PET-OMat-S+D3(BJ) (machine-learned potential) run on S6Se4W5 [Cm, #8], -2.4% biaxial strain parallel to (001) finished: mean atomic volume = 18 Å3/atom
RPBE run on CoGe2PtSi2 [R-3m, #166] finished: mean atomic volume = 16 Å3/atom
rev-vdW-DF2 run on BiGeSbTe4 [R3m, #160] finished: mean atomic volume = 32 Å3/atom
PBE+D3(BJ) run on 3R-MoSSe [R3m, #160] finished: mean atomic volume = 18 Å3/atom
PET-OMat-S (machine-learned potential) run on Ti2SiPb [P-6m2] finished: mean atomic volume = 20 Å3/atom
DFT-PBEsol run on Fe3AlH [Pm-3m], -0.8% uniaxial strain along [110] finished: mean atomic volume = 10 Å3/atom
DFT (LDA) run on MgSb2Zr [R-3m, #166] finished: mean atomic volume = 24 Å3/atom
WC run on Rb2KCrF6 [Fm-3m] finished: mean atomic volume = 17 Å3/atom [experiment: volume = 17.14 Å³/atom (diffraction)]